Simulation summary

Q: What does r²SCAN+rVV10 give for Cd5Te4Se (P3m1)?
A: The bulk modulus is 44 GPa.

Task: estimate the r²SCAN+rVV10 result for Cd3Cu2P10 (R3m).
Answer: bulk modulus 77 GPa

Task: estimate the DFT-r2SCAN result for Ag2SnTe4Zn (I-4).
Answer: bulk modulus 43 GPa

Task: estimate the DFT-r2SCAN result for CaO3Zr (R-3).
Answer: bulk modulus 138 GPa
In the lab, CaO3Zr (Pnma) shows a bulk modulus of 154 GPa (high-pressure diffraction).

Q: What does DFT-r2SCAN give for AuO2Sc (P6_3/mmc)?
A: The bulk modulus is 150 GPa.

Q: What does DFT-r2SCAN give for SiTi3 (P4_2/n)?
A: The bulk modulus is 133 GPa.

Q: What does r²SCAN+rVV10 give for SrCaSn (Pnma)?
A: The bulk modulus is 33 GPa.

Q: What does r²SCAN+rVV10 give for KCaPt6B2 (P6/mmm)?
A: The bulk modulus is 167 GPa.

Q: What does DFT-r2SCAN give for InRhSc2 (P4/mmm)?
A: The bulk modulus is 94 GPa.

Task: estimate the DFT-r2SCAN result for Cu8Ga (I4/mmm).
Answer: bulk modulus 157 GPa

Task: estimate the DFT-r2SCAN result for Pt2Sr5Zn5 (Cmcm).
Answer: bulk modulus 42 GPa

Q: What does DFT-r2SCAN give for Bi3FeNb12O36 (P1)?
A: The bulk modulus is 80 GPa.